[HSE06 hybrid DFT] Ta3Mo3Pt2 (R32): V/N = 16.2 Å^3/atom
[HSE06+D3(BJ)] Sc2O2ClBr (Pmm2): V/N = 18.8 Å^3/atom
[r2SCAN meta-GGA] SrCaZn2Te2O10 (C2): V/N = 13.2 Å^3/atom
[MS-PBEl] L12 FePd3 (Pm-3m), at 2.5 GPa: V/N = 14.1 Å^3/atom
[DFT (PBEsol)] Lu2In (P63/mmc): V/N = 25.2 Å^3/atom
[SevenNet-l3i5 (machine-learned potential)] Pb3SnS4 (C2/m), under biaxial strain of -1.5% in the (001) plane: V/N = 26.1 Å^3/atom
[PET-OMAD-S (machine-learned potential)] Li4HgN2 (R-3m): V/N = 10.9 Å^3/atom
[TM] MoB2 (Pmmn): V/N = 9.4 Å^3/atom; vs expt.: MoB2 (P6/mmm): volume 8.14 Å³/atom (diffraction)
[HSE06 hybrid DFT] Mg4HgZnO6 (C2/m): V/N = 10.2 Å^3/atom
[PET-MAD-S 1.6 (machine-learned potential)] YHfP2 (R-3m): V/N = 20.1 Å^3/atom
[DFT (PBEsol)] La4N2S3 (C2/c), -3% [010] uniaxial strain: V/N = 22.8 Å^3/atom
[rVV10] Sb4Te4I3Cl (Cm): V/N = 36.5 Å^3/atom